DFT results

With GGA-PBEsol, we obtain for CsAsI4 (space group Cmmm) (remark: doubtful) a hole mass (harmonic mean over directions) of 0.899 m_e. Calculations on ZrCrAgTe4 (space group P2/m) with GGA-PBEsol yield a calculated band gap of 0.00 eV. Calculations on Ru4GeSi3 (space group Pm) with GGA-PBE yield a formation energy of -0.46 eV per atom. Calculations on Pb2Co9Sr (space group P4/mbm) with GGA-PBE yield a formation energy of 0.23 eV per atom. Calculations on 2H-Ag (+1.2% biaxial strain in the (10-10) plane) with GGA-PBEsol (remark: doubtful) yield an energy relative to the unstrained cell of 2.442 meV/atom. With GGA-PBEsol, we obtain for delta-WN a formation energy of -0.28 eV per atom. Experimentally, it has a formation enthalpy of -24.5 kJ/mol, or -0.127 eV/atom (δ, WC-type, 298 K). With GGA-PBE, we obtain for VTaO5 (space group I4mm) a volume of 17.4 Å³ per atom. As measured, VTaO5 (Pnma) has a volume of 16.19 Å³/atom (diffraction). Calculations on InCuAu (space group P63/mmc) with GGA-PBEsol yield a formation energy of -0.05 eV per atom.